Compound	Space group	Case	experiment	Method	Remark	Result
BaCaAu$_4$Si$_4$	No. 65	-	-	DFT-r2SCAN	-	density 8.900 g/cm³; mean distance to the nearest neighbour 2.653 Å; lattice constant a 6.285 Å; lattice constant b 10.10 Å; lattice constant c 6.332 Å; mean distance from Ca to its 16 nearest neighbours 3.356 Å
In$_6$N$_2$P$_2$SbAs	No. 1	-	-	DFT (LDA)	-	density of states within about 0.4 eV of the Fermi level 0.088 states/eV per atom
Sr$_2$Ni$_3$P$_4$	No. 115	-	-	DFT-PBEsol	-	bulk modulus 109 GPa
Cd$_3$As$_2$O$_8$	No. 2	-	-	DFT-PBEsol	-	mean electron mass 0.29 m_e
Zr2Au3In2	R-3m	-	-	DFT-HSE06	-	calculated band gap 0.00 eV
YInGa2N4	P3m1	-	-	DFT-HSE06	doubtful: it includes the strain energy of another functional's geometry	energy of formation -0.51 eV/atom
InAl$_4$Sb$_5$	No. 44	-	-	PET-OMat-S (machine-learned potential)	-	elastic Debye temperature 251.7 K
2H-ScCuO2	P63/mmc	-	volume 12.79 Å³/atom (250 K, diffraction)	MACE-MPA-0 (machine-learned potential)	-	volume 13.1 Å³/atom
KAgPCl6	C2	-	-	DFT-PBEsol	-	lowest optical phonon at the zone centre (negative if imaginary) 12.66 cm⁻¹
Mg3Cu2In	P4/mmm	-	-	r2SCAN+SOC	-	energy of formation -0.08 eV/atom
K2ThCu2S4	C2/m	at 6 GPa	-	PET-OMat-S+D3(BJ) (machine-learned potential)	without LO-TO splitting	top optical phonon 342 cm-1
KGaGeSe$_4$	No. 82	-	-	HISS	-	mean electron mass 0.38 m_e
Sc$_4$SnC$_2$Sb	No. 187	-	-	HSE12s	-	calculated band gap 0.00 eV
InAlP2	P-4m2	+1.5% biaxial strain in the (110) plane	-	SevenNet-l3i5 (machine-learned potential)	-	energy relative to the unstrained cell 3.386 meV/atom; mean in-plane stress, positive in tension 1.532 GPa
RuAl	P4/mmm	-	RuAl (Pm-3m): volume 13.39 Å³/atom (diffraction)	DFT-r2SCAN	-	volume 13.3 Å³/atom
SnPb$_5$S$_6$	No. 162	-	-	PET-OMat-S (machine-learned potential)	without LO-TO splitting	top optical phonon 233 cm-1